Calculated properties

We ran PBE+D3(BJ) on SnPtS4 (P2/m, monoclinic) and found that its mean electron effective mass is 0.47 electron masses.
We ran rigid-ion Morse (force field) on MgSiO3 (C2/m, monoclinic) and found that its volume is 9.5 Å³ per atom. In the lab, MgSiO3 (Pbca) shows a volume of 10.39 Å³/atom (diffraction).
When the (11-20) surface of CuPt-ordered GaAlAs2 (R3m) (4.0 Å film) is calculated with GGA-PBE, the ionization potential is 5.40 eV.
We ran GGA-PBE on TaNbO5(010) surface (P21/m, monoclinic) (3.9 Å film) and found that its ionization potential is 6.77 eV.